| compound | space group | system | method | remark | result | lab value |
|---|---|---|---|---|---|---|
| (10-10) hexagonal antiperovskite Ba3NBi surface | - | film thickness 6.7 Å | DFT (PBE) | - | surface energy σ 0.35 J m-2 | - |
| (010) CaHfSi2 surface | Amm2, orthorhombic | film thickness 4.0 Å | DFT-LDA | - | surface energy σ 1.69 J m-2 | - |
| Mg3ZnS4 | R-3m | (11-20) surface, 9.1 Å film | DFT (PBEsol) | - | VBM depth below vacuum 5.10 eV | - |
| Ge4SSeTe2 | Pm | - | r2SCAN meta-GGA | doubtful: it includes the strain energy of another functional's geometry | enthalpy of formation -0.09 eV/atom | - |
| (11-20) TaNbC2 surface | R-3m, rhombohedral | film thickness 6.3 Å | DFT (PBEsol) | - | work function Φ 4.37 eV | - |
| Sr2HfZrO6 | I4/m, tetragonal | - | r2SCAN meta-GGA | doubtful: it includes the strain energy of another functional's geometry | enthalpy of formation -3.61 eV/atom | - |
| Hf5ZrN6 | P-62m | (10-10) surface, 9.5 Å film | DFT (PBE) | - | mean nearest-neighbour distance 2.186 Å; film thickness (nucleus to nucleus) 7.772 Å; minimum atomic pair distance r_min 2.071 Å | - |
| anti-rutile dititanium nitride | - | V_N×, 24-atom supercell, N-rich conditions | DFT (PBE) | - | E_f 4.21 eV | - |
| MgZn3Sn2Si2N8 | C2, monoclinic | - | DFT (PBE) | - | average volume per atom 12.2 Å^3/atom | - |
| wolfram | - | film, in (001) orientation,, roughly 8 angstroms thick | PBE+rVV10L | - | computed energy gap 0.00 eV | - |
| In3Te4 | R-3m | Se substituting for Te (3-fold site), 1 in 16 | r2SCAN+D3(BJ) | - | density of states within about 0.4 eV of the Fermi energy 0.220 states/eV per atom | - |
| Ta2Se | P4/nmm, tetragonal | V_Se×, 24-atom host supercell | PBE+D3(BJ) | - | density of states within about 0.4 eV of the Fermi energy 0.551 states/eV per atom | - |
| (110) rock salt rubidium hydride surface | Fm-3m, cubic | film thickness 8.4 Å | PBE+D3(BJ) | - | VBM depth below vacuum 3.15 eV | - |
| Sr2MgB2S6 | C2/m, monoclinic | - | HSE06@PBE | - | computed largest energy gap near the Fermi level 2.621 eV; computed gap between the highest occupied and lowest unoccupied levels 2.621 eV | - |
| In3P2As | I4/mmm, tetragonal | Al_In (next to 1 As and 5 P), substituted fraction x = 1/15 | optB88-vdW | - | density of states within about 0.4 eV of the Fermi energy 0.473 states/eV per atom | - |
| AgPAsI | Pmm2, orthorhombic | - | DFT (PBEsol) | - | lattice constant a 3.569 Å; lattice constant b 4.283 Å; lattice parameter c 6.005 Å | - |
| Hf2Ge | I4/mcm, tetragonal | V_Hf×, 24-atom supercell, Hf-rich conditions | DFT (PBEsol) | - | E_f 4.23 eV | - |
| SnGeO4 | Cmmm, orthorhombic | F_i×, 24-atom supercell, referenced to the pure elements | SevenNet-l3i5 (machine-learned potential) | - | E_f 1.31 eV | - |
| 4H-tin(IV) sulfide | - | two-dimensional structure, 3 monolayers | HSEsol | - | computed energy gap 2.06 eV | bulk SnS2 (4-layer polytype, P63mc): band gap 2.22 eV (optical absorption) |
| W2GeSi3 | Cmmm, orthorhombic | V_W× (next to 10 Si), 24-atom supercell, referenced to the pure elements | PET-MAD-S 1.6 (machine-learned potential) | - | E_f 3.77 eV | - |
| (11-20) AgCrTe2 surface | P-3m1, trigonal | film thickness 4.2 Å | DFT (PBEsol) | - | mean nearest-neighbour distance 2.684 Å; film thickness (nucleus to nucleus) 2.757 Å; minimum atomic pair distance r_min 2.634 Å | - |
| ZnRh2O4 | Fd-3m | - | DFT (PBE) | - | density 6.959 g/cm^3; mean nearest-neighbour distance 2.039 Å; lattice constant a 8.617 Å; average distance between Zn and its 4 nearest neighbours 2.029 Å | a = 8.537 Å (spinel) |
| MoWS4 | - | two-dimensional structure | DFT (PBEsol) | - | VBM depth below vacuum 5.86 eV | - |
| (11-20) A-type yttrium(III) oxide surface | P-3m1, trigonal | film thickness 7.3 Å | DFT-LDA | - | electron affinity (EA) 1.98 eV | Y2O3 (Ia-3): electron affinity 1.84 eV |